Calculated properties

DFT-r2SCAN predicts that Zr5N2 [C2/m, no. 12] has a volume of 17.3 Å³ per atom.
r²SCAN+rVV10 gives InTa2Se4 [Imm2, no. 44] a volume of 24.4 Å³ per atom.
r²SCAN+U+rVV10 gives KCu3P3O8F6 [C2/c, no. 15] a volume of 12.6 Å³ per atom. In the lab, it shows a volume of 12.78 Å³/atom (120 K, diffraction).
DFT-r2SCAN gives CaAl12O19 [P63mc, no. 186] a volume of 9.2 Å³ per atom.
PBE0 predicts that Ba3Mo2O7 [I4/mmm, no. 139] has a volume of 14.8 Å³ per atom.
DFT-r2SCAN gives Ba3Ir [Pnma, no. 62] a volume of 41.8 Å³ per atom.
DFT-r2SCAN gives CdSnGeAsP [P1, no. 1] a volume of 24.1 Å³ per atom.
r²SCAN+rVV10 gives CaTi2SnO6 [Amm2, no. 38] a volume of 12.6 Å³ per atom.
HSEsol gives AgCdAlTe3 [C2221, no. 20] a volume of 31.1 Å³ per atom.
DFT-r2SCAN predicts that monazite-type CaSO4 [P21/c, no. 14] has a volume of 11.9 Å³ per atom. In experiments on CaSO4 (Cmcm), the volume is 12.73 Å³/atom (diffraction).
DFT-r2SCAN predicts that rock-salt YSb [Fm-3m] has a volume of 29.9 Å³ per atom. Measurements on it find a volume of 29.28 Å³/atom (diffraction).
DFT-r2SCAN gives TlCu4Se3 [P4/mmm, no. 123] a volume of 19.4 Å³ per atom.
DFT-r2SCAN gives Y3Cu2Ga3 [Cmcm, no. 63] a volume of 20.1 Å³ per atom.
DFT-r2SCAN gives In2ZrSe3 [P21/m, no. 11] a volume of 28.5 Å³ per atom.
r²SCAN+rVV10 gives PbSc2Te4 [I41/amd, no. 141] a volume of 31.6 Å³ per atom.
DFT-HSE06 gives perovskite CaSnO3 a volume of 12.3 Å³ per atom. In the lab, it shows a volume of 12.42 Å³/atom (diffraction).
DFT-r2SCAN predicts that Al8Se [I4/mmm, no. 139] has a volume of 16.8 Å³ per atom.
DFT-r2SCAN predicts that Ti8O13 [C2/m, no. 12] (non-spin-polarized) has a volume of 10.8 Å³ per atom.
DFT-r2SCAN predicts that Sc4Ag3Zn [P4/mmm, no. 123] has a volume of 19.6 Å³ per atom.
r²SCAN+rVV10 gives inverse spinel Zn2SnO4 [Imma] a volume of 11.5 Å³ per atom.
revTPSS predicts that YCrB4 [Pbam] has a volume of 9.6 Å³ per atom. Measurements on it find a volume of 9.87 Å³/atom (diffraction).
HSE06+D3 gives InGaAsP [R3m] a volume of 23.4 Å³ per atom.
DFT-r2SCAN gives YCoC2 [Amm2, no. 38] a volume of 11.9 Å³ per atom.
DFT-r2SCAN predicts that RhP3 [Im-3, no. 204] has a volume of 16.2 Å³ per atom.
DFT-r2SCAN predicts that MgHgZn2Se4 [I-4, no. 82] has a volume of 25.1 Å³ per atom.
DFT-r2SCAN predicts that CdAsP [I212121, no. 24] has a volume of 23.9 Å³ per atom.
DFT-r2SCAN gives ordered Mg0.9375Cd0.0625 [P-6m2, no. 187] a volume of 22.3 Å³ per atom.
DFT-r2SCAN gives KZnPO4 [Pna21] a volume of 14.5 Å³ per atom. In experiments on KZnPO4 (Pna21), the volume is 15.30 Å³/atom (diffraction).
r²SCAN+rVV10 predicts that YZr2Sn [Fm-3m, no. 225] has a volume of 23.3 Å³ per atom.
DFT-r2SCAN gives Na2Zn2Si2O7 [Ama2] a volume of 12.3 Å³ per atom.
DFT-r2SCAN gives Os [P63/mmc] a volume of 14.0 Å³ per atom. When it is measured, the volume is 13.98 Å³/atom (diffraction).
DFT-HSE06 gives ZrTaO4 [C2/m, no. 12] a volume of 12.2 Å³ per atom.